Computed values

In experiments on AgF2 (Pbca), the volume is 13.80 Å³/atom (diffraction). PBE+D3(BJ) predicts that AgF₂ (silver(II) fluoride) (space group P2₁/c) has a cell volume per atom of 15.3 Å³/atom. LDA predicts that defect chalcopyrite zinc indium telluride has a cell volume per atom of 31.3 Å³/atom. PET-OMat-S+D3(BJ) (machine-learned potential) gives Hg4SeTe3 (space group Cm) a cell volume per atom of 33.8 Å³/atom. PET-OMAD-S (machine-learned potential) gives LiSi₂N₃ (space group Cmc2₁) a cell volume per atom of 9.7 Å³/atom.